NaLaS2 (R-3m)
functional: PET-OMAD-S (machine-learned potential)
C44: 18.32 GPa
Poisson's ratio (Hill): 0.358
longitudinal wave speed cL in a polycrystal: 4.915 km s⁻¹
shear sound speed (polycrystalline): 2.313 km s⁻¹
Debye temperature ΘD from the average sound velocity: 265.1 K

SrMg2As2 (P-3m1)
functional: PBEsol
computed min. direct gap: 1.536 eV

TiWC (P3m1)
functional: PBEsol
remark: doubtful
electrical resistivity at 300 K: 66.6 micro-ohm cm

LaGe2 (P6/mmm)
functional: LDA
computed energy band gap: 0.00 eV
experimental value: LaGe2 (ThSi2 type (tI12), I41/amd): band gap 0 eV (a metal, no gap)

FeSeS (P21212), 2 + 2 superlattice
functional: PET-OMat-S (machine-learned potential)
polycrystalline shear modulus in the Voigt-Reuss-Hill approximation: 101.7 GPa
modulus of elasticity (Hill average): 241.1 GPa
Poisson's ratio (Hill): 0.185
longitudinal wave speed cL in a polycrystal: 6.575 km s⁻¹
shear sound speed (polycrystalline): 4.085 km s⁻¹
Debye temperature ΘD from the average sound velocity: 541.7 K

GeSiC2 (R3m), +0.8% (0001) biaxial strain
functional: PET-MAD-S 1.6 (machine-learned potential)
atomic volume: 11.6 Å³ per atom

WTaNb2C4 (P4/mmm)
functional: PBEsol
lowest optical-branch frequency at the BZ center (negative for an imaginary mode): 123.4 cm⁻¹

Ti (P6/mmm), +1% strain applied along the [1-100] axis
functional: PBE
near-Fermi-level density of states (DOS, window half-width ≈ 0.2 eV): 0.938 states/eV per atom
average Fermi velocity: 2.237 10⁵ m/s

CdTe, +3% (001) biaxial strain
functional: GW (G0W0 from PBE)
computed energy band gap: 1.21 eV
experimental value: unstrained CdTe (F-43m): band gap 1.56 eV (bulk)

AlInP2 (P-4m2)
functional: WC
remark: doubtful: it includes the strain energy of another functional's geometry
ΔE_mix vs. F-43m InP and F-43m AlP: 10.89 meV/atom

LaMg2 (Fd-3m)
functional: PBEsol
bulk modulus B: 38 GPa

zinc-blende SiC, +1% strain applied along the [110] axis
functional: revPBE+D3(BJ)
atomic volume: 10.2 Å³ per atom
experimental value: unstrained SiC (F-43m): volume 10.35 Å³/atom (diffraction)

defect chalcopyrite ZnGa2S4 (I-4), keeping the CdGa2S4 lattice
functional: BLYP+D3(BJ)
effective mass of electrons: 0.22 m_0

α-NiS (P6_3/mmc)
functional: PBEsol
cell parameter a: 3.406 angstrom
lattice constant c: 5.072 angstrom
theoretical density: 5.915 g/cm3
mean nearest-neighbour (NN) spacing: 2.340 angstrom
smallest first-neighbour distance of sulfur: 2.340 angstrom
longest S–X distance (X = first-shell neighbor): 2.340 angstrom
experimental value: a = 9.62 Å (β, hexagonal), density 5.5 g/cm³ (NiAs type)

PdSiGe (I-4m2)
functional: r2SCAN
remark: without LO-TO splitting
ω_max(Γ): 213 cm⁻¹

RhAl (P6_3/mmc)
functional: LDA
atomic volume: 13.6 Å³ per atom